Calculated properties

At the revPBE level, Ga6P5As (P3m1, #156) (+2% (0001) biaxial strain) shows a cell volume per atom of 22.9 Å^3/atom.
According to GGA-PBE, Sn4Ge3Si3 (Imm2) (-0.75% uniaxial strain along [001]) has a cell volume per atom of 27.4 Å^3/atom.
According to MACE-MPA-0 (machine-learned potential), In3PSb2 (Cmcm, #63) (remark: doubtful: the cells may differ in a second way, such as a distortion that only some of them made, so their differences needn't come from the stated change) has a cell volume per atom of 26.4 Å^3/atom.
According to GGA-PBE, Gd3CSb (Pm-3m) has a cell volume per atom of 24.0 Å^3/atom.
According to GGA-PBEsol, Rb2AgSbCl6 (Fm-3m) has a cell volume per atom of 28.9 Å^3/atom.
According to GGA-PBE, wurtzite MgS (P63mc, #186) has a cell volume per atom of 23.1 Å^3/atom. Experiment gives MgS (Fm-3m) a volume of 17.61 Å³/atom (diffraction).
At the PET-OMAD-S (machine-learned potential) level, Zr4O7Te (Pmm2, #25) (+1.2% [010] uniaxial strain) shows a cell volume per atom of 14.1 Å^3/atom.
According to PET-OMAD-S+D3(BJ) (machine-learned potential), α-PbO2 (Pbcn, #60) (+2% (100) biaxial strain) has a cell volume per atom of 13.7 Å^3/atom. As measured, unstrained PbO2 (Pbcn) has a volume of 13.49 Å³/atom (diffraction).
At the PBE+D3 level, NaCl-type NaBr shows a cell volume per atom of 26.3 Å^3/atom. Experimentally, it has a volume of 26.65 Å³/atom (305 K, diffraction).
At the GGA-PBE level, SrCaS2 (R-3m) shows a cell volume per atom of 25.6 Å^3/atom.
At the GGA-PBEsol level, wurtzite GaSb shows a cell volume per atom of 28.5 Å^3/atom.
According to DFT-LDA, MgAl (R-3m, #166) has a cell volume per atom of 18.9 Å^3/atom.
According to MACE-MPA-0 (machine-learned potential), ordered CaTe0.5Se0.5 (P4/nmm, #129) has a cell volume per atom of 29.7 Å^3/atom.
At the GGA-PBEsol level, ordered Si0.625Ge0.375 (P-43m, #215) (under 1.5 GPa pressure) shows a cell volume per atom of 20.6 Å^3/atom.
According to DFT-LDA, Cd4Hg2SSe5 (P3m1, #156) (-1% [0001] uniaxial strain) has a cell volume per atom of 26.7 Å^3/atom.
According to GGA-PBEsol, CsCl-type FeAl has a cell volume per atom of 11.5 Å^3/atom. When it is measured, the volume is 12.32 Å³/atom (diffraction).
According to DFT-LDA, K2AgSbBr6 (Fm-3m, #225) (under 1 GPa pressure) has a cell volume per atom of 31.4 Å^3/atom.
According to PET-OMat-S (machine-learned potential), Fe3Si (Pm-3n, #223) has a cell volume per atom of 11.4 Å^3/atom. When Fe3Si (Fm-3m) is measured, the volume is 11.34 Å³/atom (diffraction).
According to GGA-PBE, orthorhombic V2O5 (Pmmn, #59) (+3% (100) biaxial strain) has a cell volume per atom of 13.8 Å^3/atom. In the lab, unstrained V2O5 (Pmmn) shows a volume of 12.80 Å³/atom (292 K, diffraction).
At the r²SCAN level, CdCuGeSiO6 (R3, #146) shows a cell volume per atom of 10.1 Å^3/atom.
According to PET-OMat-S (machine-learned potential), GeSi5N8 (Pm) (+2% uniaxial strain along [100]) has a cell volume per atom of 11.0 Å^3/atom.
According to r2SCAN+rVV10, face-centered cubic Ir has a cell volume per atom of 14.2 Å^3/atom. When it is measured, the volume is 14.15 Å³/atom (diffraction).
According to GGA-PBEsol, In3AsSb2 (Imm2) has a cell volume per atom of 32.1 Å^3/atom.
At the PET-MAD-S 1.6 (machine-learned potential) level, La2NP (R-3m, #166) shows a cell volume per atom of 22.0 Å^3/atom.
At the DFT-LDA level, MgZnNBr (R3m, #160) (under 1 GPa pressure) shows a cell volume per atom of 14.3 Å^3/atom.
At the GGA-PBE level, NbRh (P4/mmm, #123) shows a cell volume per atom of 15.9 Å^3/atom. Measurements on it find a volume of 15.38 Å³/atom (diffraction).
At the DFT-LDA level, α-WB (I41/amd) shows a cell volume per atom of 10.1 Å^3/atom. Experimentally, it has a volume of 10.27 Å³/atom (diffraction).
According to GGA-PBEsol, γ-Na2Si2O5 (I41/a, #88) has a cell volume per atom of 14.8 Å^3/atom. When Na2Si2O5 (I41/a) is measured, the volume is 14.04 Å³/atom (diffraction).
According to MACE-MPA-0 (machine-learned potential), MgSnN2 (P3m1) (-1.6% biaxial strain in the (11-20) plane) has a cell volume per atom of 14.2 Å^3/atom.
According to GGA-PBEsol, ZrN (P63/mmc, #194) (+1% [0001] uniaxial strain) has a cell volume per atom of 11.8 Å^3/atom. Experiment gives unstrained ZrN (Fm-3m) a volume of 11.99 Å³/atom (diffraction).
At the GGA-PBEsol level, B1 MgSe shows a cell volume per atom of 20.2 Å^3/atom.
According to PBEsol+D3, CuInSe2 (P-4m2) (-1% biaxial strain in the (001) plane) has a cell volume per atom of 23.9 Å^3/atom. Measurements on unstrained CuInSe2 (I-42d) find a volume of 24.24 Å³/atom (diffraction).